First-principles data

Experiment gives ZrTiO4 (alloy, Pbcn) a band gap of 3.65 eV (diffuse reflectance at room temperature). Within hybrid DFT (HSE06), tetragonal zirconium titanate in I41/a is found to have a calculated direct band gap of 5.013 eV.
monoclinic CuSc2KO4 in C2/m (P = 8 GPa) was studied in HSE03, where its calculated direct band gap equals 4.102 eV.
monoclinic HfGeSiN4 in Cm (ε_biax = +2.4% in the (001) plane) was studied in HSE06@PBE, where its calculated direct band gap equals 2.300 eV.
hexagonal Ba6CN2Te in P-6m2 was studied in hybrid DFT (HSE06), where its calculated direct band gap equals 0.485 eV.
TiSnS4 in Pc (on the lattice of ZrSnS4) was studied in hybrid DFT (HSE06), where its calculated direct band gap equals 0.703 eV.
In the lab, unstrained C (diamond, Fd-3m) shows a smallest direct gap of 7.3 eV (298 K). cubic carbon in Fd-3m (ε_biax = +1.5% in the (111) plane, all other strains zero) was studied in hybrid DFT (HSE06), where its calculated direct band gap equals 6.732 eV.
Within HSE06@PBE, rhombohedral Nb2Li16N8O in R-3 (ε_biax = +0.8% in the (0001) plane) is found to have a calculated direct band gap of 4.603 eV.
LiBiTi2O6 in P4/mmm was studied in DFT (r2SCAN), where its calculated direct band gap equals 2.796 eV.
Within PBE0@PBE, rhombohedral GaInPAs in R3m (ε_biax = +0.75% in the (0001) plane) (remark: doubtful: a single step from semilocal orbitals may not be sound here) is found to have a calculated direct band gap of 1.054 eV.
Within HSE06@PBE, trigonal Cd2MgTe3 in P3m1 is found to have a calculated direct band gap of 1.809 eV.
Within PBE0, trigonal AlGaCu2O4 in P-3m1 is found to have a calculated direct band gap of 4.632 eV.
In experiments on GeSe2 (P21/c), the band gap is 2.74 eV (at an unstated temperature). Within hybrid DFT (HSE06), GeSe2 in P42/nmc is found to have a calculated direct band gap of 1.033 eV.
In experiments on CdSnO3 (Pnma), the band gap is 3.0 eV (powder). Within DFT (LDA), CdSnO3 in Pnma is found to have a calculated direct band gap of 0.821 eV.
When SnO2 (P42/mnm) is measured, the band gap is 3.6 eV (n-type). cubic tin dioxide in Fd-3m was studied in DFT (r2SCAN), where its calculated direct band gap equals 2.466 eV.
hexagonal AgLaO2 in P63/mmc (P = 20 GPa) was studied in GW (G₀W₀@PBE), where its calculated direct band gap equals 4.252 eV.
Within AM05, monoclinic Cd4SeTe3 in Cm is found to have a calculated direct band gap of 0.619 eV.
orthorhombic AlIn2P2Sb in Imm2 (ε_biax = -3% in the (001) plane) was studied in PBE0, where its calculated direct band gap equals 1.760 eV.
As measured, unstrained BaTiO3 (tetragonal, P4mm) has a smallest direct gap of 3.13 eV (single crystal, 298 K, from k^2 extrapolation, optical absorption edge). Within GLLB-SC, rhombohedral BaTiO3 in R3m (+1.6% uniaxial strain along [0001]) is found to have a calculated direct band gap of 4.775 eV.
Within DFT-PBE, monoclinic Sn3GeSi2N8 in Pm is found to have a calculated direct band gap of 1.457 eV.
Within PBEsol0, tetragonal lead titanate is found to have a calculated direct band gap of 4.315 eV.
rhombohedral Sn2Se3S in R-3m was studied in DFT-PBEsol, where its calculated direct band gap equals 0.195 eV.
Within HSE06@PBE, Ge5SnN8 in I-4 is found to have a calculated direct band gap of 3.003 eV.
Within PBE0@PBE, monoclinic SnSi2O6 in C2 (ε_biax = -0.8% in the (001) plane) is found to have a calculated direct band gap of 6.216 eV.
AlB3N4 in C2/m (at 4 GPa) was studied in PBE+D3(BJ), where its calculated direct band gap equals 2.093 eV.